DFT results

formula  space group  case  functional  result  observed
SnCrCuSe4  Imma  (0 1 1) slab  DFT (r2SCAN)  E_surf 0.41 J/m2  -
VCo  Pm-3m  -  DFT (r2SCAN)  density 7.58 g/cm^3; signed distance to the hull of all other phases (positive above) -52 meV/atom; cohesive energy 4.83 eV per atom; N(EF) 0.42 per eV per atom  -
Sc2TeSe2  Immm  -  DFT (r2SCAN)  density 4.61 g/cm^3; signed distance to the hull of all other phases (positive above) 28 meV/atom; cohesive energy 4.84 eV per atom  -
CuSc2Si3  Fmmm  (1 0 2) slab  DFT (r2SCAN)  work function φ 4.26 eV  -
Pt2MgSi2  P4/nmm  -  DFT (r2SCAN)  volume per atom 16.2 Å³/atom  -
Ti3Se  Cmcm  -  DFT (r2SCAN)  net spin moment 0.00 μ_B/atom  -
MnB4  Pnnm  (1 0 1) slab  DFT (r2SCAN)  E_surf 2.06 J/m2  -
HfMgO3  R-3  -  DFT (r2SCAN)  density 7.30 g/cm^3; signed distance to the hull of all other phases (positive above) 60 meV/atom; cohesive energy 6.76 eV per atom  -
Bi2Ti2EuO  P4/mmm  -  DFT (r2SCAN)  density 8.31 g/cm^3; signed distance to the hull of all other phases (positive above) 39 meV/atom; cohesive energy 4.50 eV per atom; N(EF) 0.23 per eV per atom  -
FeCuO3  R-3  -  HSEsol  calculated minimum direct band gap 1.84 eV; density 5.90 g/cm^3; signed distance to the hull of all other phases (positive above) 133 meV/atom  -
AgInTeSe  Cc  (22-3) surface  r2SCAN+rVV10  E_surf 0.46 J/m2  -
LuBiB2O6  R-3  -  DFT (r2SCAN)  net spin moment 0.00 μ_B/atom  -
Ti2SiC  P63/mmc  (10-12) surface  DFT (r2SCAN)  E_surf 2.41 J/m2  -
In3Rh4Sc  I4/mmm  -  DFT (r2SCAN)  net spin moment 0.00 μ_B/atom  -
V2ScO6  Pnc2  -  r2SCAN+U  density 4.41 g/cm^3; signed distance to the hull of all other phases (positive above) 33 meV/atom  -
CaGeB2O6  R-3  -  HSE06, on r2SCAN's cells  rate of change of the HSE06 band gap with pressure 40.1 meV per GPa; derivative of the HSE06 energy gap with respect to ln V -5.25 eV  -
zinc-blende CdS  F-43m  -  r2SCAN+rVV10  density 4.79 g/cm^3; cohesive energy 2.99 eV per atom  density = 4.82 g/cm³ (cubic); CdS (P63mc): cohesive energy = 2.84 eV per atom (heats of formation)
Hf3Ca2O8  C2/m  -  hybrid DFT (HSE06)  E_f -3.46 eV per atom  -
CdCrO5As  C2/c  -  r2SCAN+U  E_f -1.75 eV per atom  -
Na2La2PtO6  C2  -  DFT (r2SCAN)  elastic shear modulus 55 GPa; E-modulus 144 GPa  -
ordered Hf0.75Zr0.25N  P63/mmc  -  DFT (r2SCAN)  bulk elastic modulus 272 GPa  -
CdHg2TeS2  Cmc21  -  r2SCAN+rVV10  E_f -0.33 eV per atom  -
As2S5  Fdd2  -  DD-r2SCANH with spin-orbit coupling  calculated energy gap 3.47 eV  As2S5 (amorphous): optical gap = 2.2 eV (optical absorption edge)
ScY7O12  C2/c  -  G0W0@r2SCAN  minimum direct gap from r²SCAN-based G₀W₀ 6.11 eV; energy difference between the lowest direct and fundamental quasiparticle gaps (G₀W₀, r²SCAN starting point) 0.00 eV  -
SnCu2Te2S  Cmc21  (0 0 1) slab  DFT (r2SCAN)  E_surf 0.24 J/m2  -
Li2Pd  P6/mmm  (10-10) surface  DFT (r2SCAN)  E_surf 0.74 J/m2  -
Tc3Ir  P63/mmc  -  DFT (r2SCAN)  E_f -0.25 eV per atom  -
Fe15W  Pm-3m  -  DFT (r2SCAN)  density 8.98 g/cm^3; signed distance to the hull of all other phases (positive above) 33 meV/atom; cohesive energy 4.84 eV per atom; N(EF) 0.69 per eV per atom  -
VMg4O5  I4/m  -  r2SCAN+U+rVV10  volume per atom 9.4 Å³/atom  -
SrB2Se4  I422  -  HSE06+D3  calculated minimum direct band gap 2.75 eV; density 4.72 g/cm^3; signed distance to the hull of all other phases (positive above) 6 meV/atom  -
alpha-AgGaO2  R-3m  -  DFT (r2SCAN)  volume per atom 12.0 Å³/atom  AgGaO2 (Pna21): volume = 13.59 Å³/atom (293 K, diffraction)
thortveitite-type Y2Si2O7  -  -  r2SCAN+rVV10  elastic shear modulus 61 GPa; E-modulus 162 GPa  shear modulus = 65 GPa, Young's modulus = 188 GPa (beta (type C), ceramic, 300 K, nanoindentation)